{"compound": "Al1 Ga1 O3", "space_group": "R3m", "method": "PBE+D3(BJ)", "remark": "without LO-TO splitting", "highest-frequency Γ mode without LO–TO splitting [cm-1]": 721}
{"compound": "Ca1 Ga1 Li1 P2", "space_group": "I-4m2", "method": "PET-OMat-S (machine-learned potential)", "remark": "without LO-TO splitting", "highest-frequency Γ mode without LO–TO splitting [cm-1]": 445}
{"compound": "In2Sc3N5", "space_group": "R-3m", "method": "PET-OMAD-S (machine-learned potential)", "remark": "without LO-TO splitting", "highest-frequency Γ mode without LO–TO splitting [cm-1]": 634}
{"compound": "cubic lithium bismuthide", "space_group": "Fm-3m", "method": "DFT-r2SCAN", "remark": "without LO-TO splitting", "highest-frequency Γ mode without LO–TO splitting [cm-1]": 314}
{"compound": "Nb1 O6 Pb1 Sr1 Ti1", "space_group": "I-4", "method": "SevenNet-l3i5 (machine-learned potential)", "remark": "without LO-TO splitting", "highest-frequency Γ mode without LO–TO splitting [cm-1]": 678}
{"compound": "Pb3ZrTi2O9", "space_group": "P4/mmm", "method": "MACE-MPA-0+D3(BJ) (machine-learned potential)", "remark": "without LO-TO splitting", "highest-frequency Γ mode without LO–TO splitting [cm-1]": 786}
{"compound": "In4 N5 Y1", "space_group": "C2/m", "system": "on the lattice of YSc4N5", "method": "DFT-r2SCAN", "remark": "without LO-TO splitting", "highest-frequency Γ mode without LO–TO splitting [cm-1]": 636}
{"compound": "cadmium bromide (CdBr2)", "system": "2D slab", "method": "PET-OMat-S (machine-learned potential)", "remark": "without LO-TO splitting", "highest-frequency Γ mode without LO–TO splitting [cm-1]": 167}
{"compound": "KCaZrTaO6", "space_group": "F-43m", "method": "DFT-PBEsol", "remark": "without LO-TO splitting", "highest-frequency Γ mode without LO–TO splitting [cm-1]": 905}
{"compound": "Al1 Ga2 N4 Y1", "space_group": "P2/m", "method": "PET-OMAD-S (machine-learned potential)", "remark": "without LO-TO splitting", "highest-frequency Γ mode without LO–TO splitting [cm-1]": 684}
{"compound": "Ca1 Cu2 Si2", "space_group": "I4/mmm", "method": "SevenNet-l3i5 (machine-learned potential)", "remark": "without LO-TO splitting", "highest-frequency Γ mode without LO–TO splitting [cm-1]": 405}
{"compound": "As1 Au1 Li2 Se4", "space_group": "P-42m", "system": "on the lattice of AuLi2AsS4", "method": "SevenNet-l3i5 (machine-learned potential)", "remark": "without LO-TO splitting", "highest-frequency Γ mode without LO–TO splitting [cm-1]": 427}
{"compound": "zirconium dioxide (ZrO2)", "space_group": "Pca2_1", "system": "+1% biaxial strain in the (001) plane, other dimensions held", "method": "rigid-ion Morse (force field)", "remark": "without LO-TO splitting", "highest-frequency Γ mode without LO–TO splitting [cm-1]": 867, "experiment": "unstrained ZrO2 (monoclinic, P21/c): highest zone-centre phonon 757 cm⁻¹ (highest Raman-active mode, Raman spectroscopy)"}
{"compound": "HgTe", "space_group": "F-43m", "system": "+1.6% uniaxial strain along [110], other dimensions held", "method": "DFT-PBE", "remark": "without LO-TO splitting", "highest-frequency Γ mode without LO–TO splitting [cm-1]": 95, "experiment": "HgTe (zinc blende, F-43m): highest zone-centre phonon 116 cm⁻¹ (film, 1.5 K, resonant Raman scattering)"}
{"compound": "ordered Si0.5Ge0.5", "space_group": "Pmm2", "system": "+3% biaxial strain in the (001) plane, other dimensions held", "method": "GFN1-xTB (tight binding)", "remark": "without LO-TO splitting", "highest-frequency Γ mode without LO–TO splitting [cm-1]": 370, "experiment": "Si0.5Ge0.5 (diamond-type random alloy, Fd-3m): highest zone-centre phonon 490 cm⁻¹ (film, 300 K, Raman scattering)"}
{"compound": "rock-salt YSe", "space_group": "Fm-3m", "system": "-1% biaxial strain in the (001) plane", "method": "DFT-PBE", "remark": "without LO-TO splitting", "highest-frequency Γ mode without LO–TO splitting [cm-1]": 212}
{"compound": "ordered In0.5Al0.5Sb", "space_group": "P-4m2", "system": "at 8 GPa", "method": "MACE-MPA-0+D3(BJ) (machine-learned potential)", "remark": "without LO-TO splitting", "highest-frequency Γ mode without LO–TO splitting [cm-1]": 353}
{"compound": "zinc-blende cadmium sulphide", "system": "-1.5% biaxial strain in the (111) plane", "method": "DFT-PBE", "remark": "without LO-TO splitting", "highest-frequency Γ mode without LO–TO splitting [cm-1]": 224, "experiment": "CdS (F-43m): highest zone-centre phonon 246 cm⁻¹ (film, 4.1 nm, 100 K, in situ resonant Raman)"}
{"compound": "Br1 I1 Mg1", "space_group": "P3m1", "system": "+1.6% uniaxial strain along [11-20]", "method": "PBE+D3(BJ)", "remark": "without LO-TO splitting", "highest-frequency Γ mode without LO–TO splitting [cm-1]": 275}
{"compound": "MgHgZnTe3", "space_group": "P3m1", "system": "-1.5% biaxial strain in the (0001) plane", "method": "MACE-MPA-0 (machine-learned potential)", "remark": "without LO-TO splitting", "highest-frequency Γ mode without LO–TO splitting [cm-1]": 250}
{"compound": "TaPtSi", "space_group": "F-43m", "system": "on the lattice of TaNiSi", "method": "DFT-PBEsol", "remark": "without LO-TO splitting", "highest-frequency Γ mode without LO–TO splitting [cm-1]": 354}
{"compound": "Ag1 In2 Sr1", "space_group": "P4/mmm", "method": "PET-OMat-S (machine-learned potential)", "remark": "without LO-TO splitting", "highest-frequency Γ mode without LO–TO splitting [cm-1]": 126}
{"compound": "α-zirconium", "method": "PET-OMat-S (machine-learned potential)", "remark": "without LO-TO splitting", "highest-frequency Γ mode without LO–TO splitting [cm-1]": 138}
{"compound": "Hg3S2Te", "space_group": "I-4m2", "method": "r2SCAN+D3(BJ)", "remark": "without LO-TO splitting", "highest-frequency Γ mode without LO–TO splitting [cm-1]": 251}